DFT results

Calculations on TiWCo6 in P4/mmm, #123 with EAM (force field) yield a lowest Γ-point phonon frequency excluding acoustic modes (imaginary reported as negative) of 85.20 cm-1. Calculations on BC8 germanium with PET-OMAD-S (machine-learned potential) yield a Hill shear modulus of 30.14 GPa, a Young's modulus (Voigt–Reuss–Hill average) of 77.50 GPa, an energy with respect to the hexagonal diamond structure of 101.1 meV per atom, a ν_VRH of 0.286, an empirically estimated Vickers hardness of 4.551 GPa and a longitudinal sound velocity vl (polycrystalline) of 4.169 km s⁻¹. Measurements on Ge (Fd-3m) find a shear modulus of 54.5 GPa (isotropic aggregate from single-crystal elastic data), a Young's modulus of 138 GPa, a Poisson's ratio of 0.278 (close to -s12/s11, cube-axis value) and a Knoop hardness of 7.65 GPa. Measurements on Ge (cubic, Fd-3m) find a longitudinal speed of sound of 5.295 km/s (0 K). Calculations on antimony (Sb) in Im-3m, #229 with PBE (remark: doubtful) yield a mass density of 7.480 g/cm^3. When Sb (hexagonal, R-3m) is measured, the density is 6.69 g/cm³ (293 K). Calculations on Mg2Pb in Fm-3m with PBE+D3 yield a lowest Γ-point phonon frequency excluding acoustic modes (imaginary reported as negative) of 171.4 cm-1.